Simulation summary

At the r²SCAN level, Al3InN3P (Pm) shows an a-axis lattice constant of 5.582 Å, a cell length b of 3.365 Å, a unit cell dimension c of 5.839 Å, a mass density of 4.069 g/cm3, a mean nearest-neighbor separation of 1.968 Å and a lattice angle β of the conventional cell of 90.01 deg.
At the HSE level, SnY2Te4 (C2/m) shows an a-axis lattice constant of 16.53 Å, a cell length b of 4.397 Å, a unit cell dimension c of 7.633 Å, a mass density of 5.355 g/cm3, a mean nearest-neighbor separation of 3.066 Å and a lattice angle β of the conventional cell of 115.6 deg.
At the r²SCAN level, IrCsTe2 (R-3m) shows an a-axis lattice constant of 4.160 Å, a unit cell dimension c of 24.82 Å, a mass density of 7.771 g/cm3, a mean nearest-neighbor separation of 2.971 Å, a minimum first-shell distance around Ir of 2.713 Å and a maximum distance from Ir to its first-shell neighbors of 2.713 Å.
According to r²SCAN, MgSe (Pmmn) has an a-axis lattice constant of 4.226 Å, a cell length b of 13.01 Å, a unit cell dimension c of 6.146 Å, a mass density of 3.044 g/cm3 and a mean nearest-neighbor separation of 2.562 Å. When MgSe (rock salt, Fm-3m) is measured, the density is 4.2 g/cm³.
According to r²SCAN, Ca2RhN2 (I4/mmm) has an a-axis lattice constant of 3.582 Å, a unit cell dimension c of 12.31 Å, a mass density of 4.437 g/cm3 and a mean nearest-neighbor separation of 2.091 Å.
According to r²SCAN, Hg2Cd2SeS2Te (Pm) has an a-axis lattice constant of 7.080 Å, a cell length b of 4.343 Å, a unit cell dimension c of 7.491 Å, a mass density of 6.464 g/cm3, a mean nearest-neighbor separation of 2.610 Å and a lattice angle β of the conventional cell of 90.08 deg.
At the r²SCAN level, BiSbIn2O6 (Pmn21) (+1% uniaxial strain along [001]) shows an a-axis lattice constant of 8.029 Å, a cell length b of 6.105 Å, a unit cell dimension c of 5.574 Å, a mass density of 7.979 g/cm3, a mean nearest-neighbor separation of 2.110 Å and a minimum first-shell distance around Bi of 2.151 Å.
At the r²SCAN level, FeCoScGe2 (I-4m2) ((001) plane strained biaxially by -1.5%) shows an a-axis lattice constant of 3.828 Å, a unit cell dimension c of 9.836 Å, a mass density of 7.027 g/cm3, a mean nearest-neighbor separation of 2.413 Å, a minimum first-shell distance around Co of 2.272 Å and a maximum distance from Co to its first-shell neighbors of 2.272 Å.
According to HSE, chalcopyrite copper gallium ditelluride (I-42d) (+3% strain applied along the [110] axis) has an a-axis lattice constant of 6.156 Å, a unit cell dimension c of 11.84 Å, a mass density of 5.755 g/cm3, a mean nearest-neighbor separation of 2.611 Å, a minimum first-shell distance around Te of 2.600 Å and a maximum distance from Te to its first-shell neighbors of 2.660 Å. Measurements on unstrained CuGaTe2 (chalcopyrite, I-42d) find a = 6 Å (300 K) and a density of 5.99 g/cm³.
At the r²SCAN level, GaBAs2 (P3m1) ((0001) plane strained biaxially by +2.4%) shows an a-axis lattice constant of 3.765 Å, a unit cell dimension c of 6.146 Å, a mass density of 5.071 g/cm3, a mean nearest-neighbor separation of 2.206 Å, a minimum first-shell distance around B of 2.091 Å and a maximum distance from B to its first-shell neighbors of 2.271 Å.
According to HSE, CaBaAs2 (P-6m2) (-1% strain applied along the [1-100] axis) has an a-axis lattice constant of 4.748 Å, a unit cell dimension c of 6.380 Å, a mass density of 4.332 g/cm3, a mean nearest-neighbor separation of 2.855 Å, a minimum first-shell distance around As of 2.526 Å and a maximum distance from As to its first-shell neighbors of 2.526 Å.
At the r²SCAN level, Sr3STe2 (I4/mmm) shows an a-axis lattice constant of 4.619 Å, a unit cell dimension c of 19.42 Å, a mass density of 4.408 g/cm3 and a mean nearest-neighbor separation of 3.148 Å.
At the GGA-PBEsol level, Pb3S2Te (P-3m1) shows an a-axis lattice constant of 4.299 Å, a unit cell dimension c of 10.53 Å, a mass density of 8.012 g/cm3 and a mean nearest-neighbor separation of 3.005 Å.
At the r²SCAN level, Pb5SnS5Se (P3m1) (+1.2% biaxial strain in the (0001) plane) shows an a-axis lattice constant of 4.279 Å, a unit cell dimension c of 20.48 Å, a mass density of 7.128 g/cm3, a mean nearest-neighbor separation of 2.983 Å, a minimum first-shell distance around Se of 3.026 Å and a maximum distance from Se to its first-shell neighbors of 3.069 Å.
At the r²SCAN level, Ag8CuNi (Cmmm) (+3% biaxial strain in the (001) plane) shows an a-axis lattice constant of 4.169 Å, a cell length b of 20.16 Å, a unit cell dimension c of 3.863 Å, a mass density of 10.08 g/cm3, a mean nearest-neighbor separation of 2.720 Å and a minimum first-shell distance around Cu of 2.638 Å.
According to r²SCAN, Pt2Mo (Immm) has an a-axis lattice constant of 2.760 Å, a cell length b of 3.955 Å, a unit cell dimension c of 8.305 Å, a mass density of 17.81 g/cm3, a mean nearest-neighbor separation of 2.729 Å and a minimum first-shell distance around Mo of 2.760 Å. In the lab, it shows a = 2.748, b = 3.915, c = 8.238 Å (diffraction, on the paper's own axes).
At the r²SCAN level, 15R-zinc(II) sulfide shows an a-axis lattice constant of 3.807 Å, a unit cell dimension c of 46.80 Å, a mass density of 4.131 g/cm3 and a mean nearest-neighbor separation of 2.334 Å. In the lab, it shows a = 3.82, c = 46.8 Å (15R, hexagonal axes). In the lab, ZnS (wurtzite, P63mc) shows a density of 4.1 g/cm³ (300 K).
At the r²SCAN level, MgCsH3 (R-3m) shows an a-axis lattice constant of 6.232 Å, a unit cell dimension c of 22.25 Å, a mass density of 3.199 g/cm3, a mean nearest-neighbor separation of 2.229 Å and an average bond length from Cs to its 12 closest atoms of 3.168 Å. In the lab, it shows a = 6.252, c = 22.382 Å (X-ray and neutron powder diffraction at ambient conditions).
According to r²SCAN, CaMgPd2Ga2 (P-3m1) has an a-axis lattice constant of 4.376 Å, a unit cell dimension c of 6.882 Å, a mass density of 6.063 g/cm3 and a mean nearest-neighbor separation of 2.697 Å.
According to r²SCAN, MgZn4Se3Te2 (Cm) (+1% biaxial strain in the (001) plane) has an a-axis lattice constant of 13.97 Å, a cell length b of 4.224 Å, a unit cell dimension c of 10.23 Å, a mass density of 4.965 g/cm3, a mean nearest-neighbor separation of 2.510 Å and a minimum first-shell distance around Zn of 2.456 Å.
At the r²SCAN level, Rh2Ti (P2/m) shows an a-axis lattice constant of 3.855 Å, a cell length b of 3.717 Å, a unit cell dimension c of 6.262 Å, a mass density of 9.868 g/cm3, a mean nearest-neighbor separation of 2.637 Å and an average bond length from Rh to its 12 closest atoms of 2.714 Å.
At the r²SCAN level, CdBe4S2Se3 (Imm2) shows an a-axis lattice constant of 3.657 Å, a cell length b of 3.657 Å, a unit cell dimension c of 26.87 Å, a mass density of 4.155 g/cm3, a mean nearest-neighbor separation of 2.232 Å and a minimum first-shell distance around Cd of 2.600 Å.
At the r²SCAN level, Pt5Rh (C2/m) (+1.2% strain applied along the [100] axis) shows an a-axis lattice constant of 12.22 Å, a cell length b of 2.757 Å, a unit cell dimension c of 5.520 Å, a mass density of 19.80 g/cm3, a mean nearest-neighbor separation of 2.740 Å and a minimum first-shell distance around Pt of 2.732 Å.
At the GGA-PBEsol level, Cu2SnS3 (dicopper tin trisulfide) (Cc) (-1% strain applied along the [001] axis) shows an a-axis lattice constant of 6.586 Å, a cell length b of 11.46 Å, a unit cell dimension c of 6.549 Å, a mass density of 4.864 g/cm3, a mean nearest-neighbor separation of 2.291 Å and a minimum first-shell distance around S of 2.260 Å. In experiments on Cu2SnS3 (Cc), a = 6.653, b = 11.537, c = 6.665 Å (single crystal, single-crystal X-ray diffraction, on the paper's own axes). In experiments on unstrained Cu2SnS3 (monoclinic, Cc), the density is 4.708 g/cm³ (single crystal, X-ray density).
At the r²SCAN level, Zn4MgO5 (I-4) shows an a-axis lattice constant of 7.198 Å, a unit cell dimension c of 4.553 Å, a mass density of 5.150 g/cm3 and a mean nearest-neighbor separation of 1.967 Å.
At the r²SCAN level, ZnLa2O2 (I4/mmm) shows an a-axis lattice constant of 4.148 Å, a unit cell dimension c of 12.78 Å, a mass density of 5.668 g/cm3 and a mean nearest-neighbor separation of 2.621 Å.
At the r2SCAN+rVV10 level, SiH4 (silicon tetrahydride) (C2/c) (under 8 GPa pressure) shows an a-axis lattice constant of 7.143 Å, a cell length b of 3.643 Å, a unit cell dimension c of 6.988 Å, a mass density of 1.350 g/cm3, a mean nearest-neighbor separation of 1.469 Å and an average nearest-neighbor distance at the 4-coordinate Si site of 1.470 Å.
According to r²SCAN, Cu4FeS4 (I-42m) has an a-axis lattice constant of 5.334 Å, a unit cell dimension c of 10.53 Å, a mass density of 4.860 g/cm3, a mean nearest-neighbor separation of 2.290 Å, a minimum first-shell distance around S of 2.283 Å and a maximum distance from S to its first-shell neighbors of 2.303 Å.
According to HSE06+D3, ScSeF (C2/m) ((001) plane strained biaxially by +0.75%) has an a-axis lattice constant of 9.470 Å, a cell length b of 3.766 Å, a unit cell dimension c of 6.363 Å, a mass density of 4.394 g/cm3, a mean nearest-neighbor separation of 2.336 Å and a minimum first-shell distance around F of 2.183 Å.
According to HSE, Hg4CdMg2S7 (R3m) ((0001) plane strained biaxially by +1%) has an a-axis lattice constant of 4.180 Å, a unit cell dimension c of 70.03 Å, a mass density of 5.584 g/cm3, a mean nearest-neighbor separation of 2.522 Å, a minimum first-shell distance around Cd of 2.552 Å and a maximum distance from Cd to its first-shell neighbors of 2.560 Å.
According to r²SCAN, NbRh5 (Cmmm) (+1.2% biaxial strain in the (001) plane) has an a-axis lattice constant of 3.896 Å, a cell length b of 11.64 Å, a unit cell dimension c of 3.821 Å, a mass density of 11.64 g/cm3, a mean nearest-neighbor separation of 2.706 Å and a minimum first-shell distance around Nb of 2.716 Å.
At the r²SCAN level, Y4CS2 (Cmmm) shows an a-axis lattice constant of 7.735 Å, a cell length b of 10.85 Å, a unit cell dimension c of 3.786 Å, a mass density of 4.512 g/cm3 and a mean nearest-neighbor separation of 2.569 Å.